Task: estimate the GGA-PBE result for orthorhombic BiPb2TaO6 (space group Amm2).
Answer: density 8.281 g/cm³, mean distance to the nearest neighbour 2.072 Å, lattice constant a 8.084 Å, lattice constant b 6.390 Å, lattice constant c 6.989 Å and mean distance from the Bi site to its 6 nearest neighbours 2.394 Å

Task: estimate the GGA-PBE result for LaYGa2O6 (space group P4/mmm).
Answer: density 6.602 g/cm³, mean distance to the nearest neighbour 2.089 Å, lattice constant a 3.877 Å, lattice constant c 7.750 Å and mean distance from the Ga site to its 6 nearest neighbours 1.938 Å

Task: estimate the GGA-PBEsol result for monoclinic ZrSiO4 (space group P21/c).
Answer: density 5.051 g/cm³, mean distance to the nearest neighbour 1.825 Å, lattice constant a 5.310 Å, lattice constant b 4.573 Å, lattice constant c 5.274 Å and β of the conventional cell 109.8 °
In experiments on ZrSiO4 (phase not stated), the density is 4.7 g/cm³.

Task: estimate the GGA-PBE result for rhombohedral InGa2AlO6 (space group R3) (ordered, space group R3, 46% unlike pairs).
Answer: density 5.944 g/cm³, mean distance to the nearest neighbour 1.962 Å, lattice constant a 5.149 Å and lattice constant c 27.54 Å

Q: What does GGA-PBE give for trigonal TaNbC2 (space group P3m1)?
A: The density is 10.99 g/cm³, the mean distance to the nearest neighbour is 2.233 Å, the lattice constant a is 3.169 Å, the lattice constant c is 15.52 Å and the mean distance from the C site to its 6 nearest neighbours is 2.241 Å.

Q: What does DFT-LDA give for cubic SnTe2 (space group Fd-3m) ((001) biaxial strain, ε = +1.5%)?
A: The density is 6.926 g/cm³, the mean distance to the nearest neighbour is 2.952 Å, the shortest distance from Te to its first shell of neighbours is 2.952 Å, the longest distance from Te to its first shell of neighbours is 2.963 Å and the strain normal to the (001) plane is -1.921 %.

Q: What does r2SCAN meta-GGA give for perovskite RbMnF3 (space group Pm-3m) (+2.4% biaxial strain in the (001) plane)?
A: The density is 4.211 g/cm³, the mean distance to the nearest neighbour is 2.297 Å, the shortest distance from Rb to its first shell of neighbours is 3.000 Å, the longest distance from Rb to its first shell of neighbours is 3.060 Å and the strain normal to the (001) plane is -1.598 %.
As measured, unstrained RbMnF3 (Pm-3m) has a density of 4.298 g/cm³ (single crystal, 298 K, X-ray lattice constant).

Q: What does GGA-PBE give for Ca2ZrTiO6 (space group Pmm2)?
A: The density is 3.806 g/cm³, the mean distance to the nearest neighbour is 2.007 Å, the lattice constant a is 3.908 Å, the lattice constant b is 7.769 Å, the lattice constant c is 4.531 Å and the mean distance from the Ca site to its 12 nearest neighbours is 2.860 Å.

Task: estimate the GGA-PBEsol result for orthorhombic Y2InN3 (space group Immm).
Answer: density 6.728 g/cm³, mean distance to the nearest neighbour 2.385 Å, lattice constant a 3.405 Å, lattice constant b 4.830 Å, lattice constant c 10.05 Å and mean distance from the Y site to its 6 nearest neighbours 2.394 Å

Q: What does rVV10 give for trigonal AlBCSe (space group P3m1)?
A: The density is 4.184 g/cm³, the mean distance to the nearest neighbour is 2.091 Å, the lattice constant a is 2.878 Å, the lattice constant c is 7.126 Å and the mean distance from the Se site to its 3 nearest neighbours is 2.651 Å.

Task: estimate the GGA-PBEsol result for hexagonal HfAl (space group P-6m2).
Answer: density 8.980 g/cm³, mean distance to the nearest neighbour 2.979 Å, lattice constant a 3.012 Å, lattice constant c 4.837 Å and mean distance from the Al site to its 12 nearest neighbours 2.995 Å
In the lab, HfAl (Cmcm) shows a density of 9.042 g/cm³ (X-ray).

Q: What does GGA-PBEsol give for cubic Rh4Ti3Al (space group Im-3m)?
A: The density is 8.486 g/cm³, the mean distance to the nearest neighbour is 2.645 Å, the lattice constant a is 6.108 Å and the mean distance from the Rh site to its 8 nearest neighbours is 2.645 Å.

Q: What does GGA-PBE give for tetragonal Pb2BiNbO6 (space group P4/mmm)?
A: The density is 8.642 g/cm³, the mean distance to the nearest neighbour is 2.251 Å, the lattice constant a is 4.280 Å, the lattice constant c is 8.520 Å and the mean distance from the Pb site to its 12 nearest neighbours is 3.024 Å.

Q: What does GGA-PBEsol give for chalcopyrite AgGaS2?
A: The density is 4.788 g/cm³, the mean distance to the nearest neighbour is 2.342 Å, the lattice constant a is 5.652 Å, the lattice constant c is 10.50 Å and the mean distance from the S site to its 4 nearest neighbours is 2.395 Å.
In the lab, it shows a density of 4.72 g/cm³ (chalcopyrite, X-ray) and a = 5.755, c = 10.28 Å (chalcopyrite, 298 K).

Task: estimate the GGA-PBE result for Cr2Mn2C (space group P4/mmm).
Answer: density 7.132 g/cm³, mean distance to the nearest neighbour 2.023 Å, lattice constant a 3.722 Å, lattice constant c 3.797 Å and mean distance from the Mn site to its 2 nearest neighbours 1.861 Å

Task: estimate the GGA-PBEsol result for trigonal Hg6S5Se (space group P-3m1).
Answer: density 9.598 g/cm³, mean distance to the nearest neighbour 2.736 Å, lattice constant a 3.884 Å, lattice constant c 19.10 Å and mean distance from the Hg site to its 6 nearest neighbours 2.751 Å

Task: estimate the GGA-PBEsol result for hexagonal Ni2Ge (space group P63/mmc).
Answer: density 9.204 g/cm³, mean distance to the nearest neighbour 2.365 Å, lattice constant a 3.975 Å, lattice constant c 5.010 Å and mean distance from the Ni site to its first shell of neighbours 2.559 Å
Experimentally, it has a = 3.934, c = 5.056 Å (B8_1).

Q: What does GGA-PBEsol give for Ir4SiGe (space group P-6m2)?
A: The density is 17.31 g/cm³, the mean distance to the nearest neighbour is 2.511 Å, the lattice constant a is 4.196 Å, the lattice constant c is 5.470 Å and the mean distance from the Ir site to its first shell of neighbours is 2.713 Å.

Task: estimate the GGA-PBEsol result for orthorhombic CdZnH2F2 (space group Cmmm).
Answer: density 5.240 g/cm³, mean distance to the nearest neighbour 1.890 Å, lattice constant a 5.982 Å, lattice constant b 7.300 Å, lattice constant c 3.161 Å and mean distance from the Cd site to its 6 nearest neighbours 2.167 Å

Task: estimate the r2SCAN meta-GGA result for pyrochlore La2Ti2O7 (space group Fd-3m) (+1% biaxial strain in the (001) plane).
Answer: density 5.621 g/cm³, mean distance to the nearest neighbour 2.071 Å, shortest distance from La to its first shell of neighbours 2.267 Å, longest distance from La to its first shell of neighbours 2.267 Å and strain normal to the (001) plane -0.859 %
Measurements on unstrained La2Ti2O7 (monoclinic layered perovskite, P21) find a density of 5.78 g/cm³ (theoretical density from unit cell).

Q: What does PBE+D3(BJ) give for monoclinic TaZrS4 (space group P2/m)?
A: The density is 5.581 g/cm³, the mean distance to the nearest neighbour is 2.484 Å, the lattice constant a is 5.731 Å, the lattice constant b is 3.453 Å, the lattice constant c is 6.020 Å and the β of the conventional cell is 90.23 °.

Task: estimate the GGA-PBE result for cubic Hg2Bi (space group Fd-3m).
Answer: density 12.36 g/cm³, mean distance to the nearest neighbour 3.248 Å, lattice constant a 8.688 Å and mean distance from the Hg site to its 6 nearest neighbours 3.071 Å

Task: estimate the GGA-PBEsol result for RbCdSb (space group P4/nmm).
Answer: density 5.337 g/cm³, mean distance to the nearest neighbour 3.180 Å, lattice constant a 4.836 Å, lattice constant c 8.505 Å and mean distance from the Rb site to its 9 nearest neighbours 3.727 Å
Measurements on RbCdSb (P4/nmm) find a = 4.823 Å (single crystal, 100 K, single-crystal X-ray diffraction).

Task: estimate the GGA-PBE result for AlB2-type ZrB2.
Answer: density 6.099 g/cm³, mean distance to the nearest neighbour 2.067 Å, lattice constant a 3.168 Å, lattice constant c 3.535 Å and mean distance from the Zr site to its 12 nearest neighbours 2.543 Å
Experimentally, ZrB2 (P6/mmm) has a density of 6.1 g/cm³ (pore-free) and a = 3.17, c = 3.532 Å (polycrystal, X-ray diffraction).